DFT results

According to r²SCAN, the (001) surface of TlLaTe4 in P4/nbm (remark: may be polar) has a surface energy per unit area of 0.34 J m⁻².

According to r²SCAN, BaY2O4 in Pnma, No. 62 has an ε∞ (r2SCAN) of 4.00.

According to the study of doping limits (r2SCAN, against HSE06's band edges), Ba2Cu2O3 in C2/m, No. 12 has a p-type doping limit above the VBM of 0.56 eV.

At the r²SCAN level, the (0001) face of TiGe2 in P6_222, No. 180 shows a work function of 4.09 eV.

According to HSE06, Ba2In2O5 in Pbam, No. 55 has a computed minimum direct band gap of 2.73 eV, a D_calc of 6.61 g/cm³ and an energy relative to the most stable decomposition products of 26 meV atom⁻¹. When Ba2In2O5 (Ima2) is measured, the optical gap is 2.94 eV (at an unstated temperature, by diffuse reflectance spectroscopy, on a polycrystal).

According to HSE06, Sc3SbO in Pm-3m, No. 221 has a computed band gap of 0.00 eV.

At the r²SCAN level, the (1 1 0) face of Y2MgGe2 in P4/mbm, No. 127 shows a work function of 3.38 eV.

At the r2SCAN+U level, Mg3MnO4 in R-3m, No. 166 shows an enthalpy of formation of -2.77 eV atom⁻¹.